With HISS, we obtain for a Pb$_5$HgTe$_6$(010) slab (space group C2/m) (t$_{film}$ = 6.8 Å) a computed smallest valence-to-conduction band gap at the same k-point of 0.396 eV.
Calculations on the (010) surface of Ga2O3 (space group Pbcn) (10.0 Å film) with HSEsol yield a computed smallest valence-to-conduction band gap at the same k-point of 2.641 eV. Experimentally, bulk Ga2O3 (β, C2/m) has a smallest direct gap of 4.9 eV (ARPES).
Calculations on a FrAgS(100) slab (space group Cmcm) (t$_{film}$ = 10.7 Å) with mTASK (remark: doubtful) yield a computed smallest valence-to-conduction band gap at the same k-point of 3.630 eV.
Calculations on a (010) film of CaInBr3 (about 14 Å thick, with Li for the outermost In) with HSE06 hybrid DFT yield a computed smallest valence-to-conduction band gap at the same k-point of 4.138 eV.
Calculations on a MgPb$_2$SSe$_2$(11$\bar{2}$0) slab (space group P3m1) (t$_{film}$ = 4.1 Å) with DFT (PBEsol) yield a computed smallest valence-to-conduction band gap at the same k-point of 2.310 eV.
With HSE06 hybrid DFT, we obtain for an ordered K$_2$Mg$_{0.5}$Cd$_{0.5}$Sn(11$\bar{2}$0) slab (space group P$\bar{6}$m2) (t$_{film}$ = 13.0 Å) a computed smallest valence-to-conduction band gap at the same k-point of 0.225 eV.
With HSE06 hybrid DFT, we obtain for the (100) surface of AgZnPS4 (space group I-4) (11.3 Å film) a computed smallest valence-to-conduction band gap at the same k-point of 3.660 eV. As measured, bulk AgZnPS4 (Pna21) has an optical gap of 2.76 eV (at an unstated temperature).
With DFT (PBEsol), we obtain for an ordered Si$_{0.5}$Sn$_{0.5}$(001) slab (space group Pnnm) (d$_{slab}$ = 10.6 Å, hydrogen termination) a computed smallest valence-to-conduction band gap at the same k-point of 1.126 eV.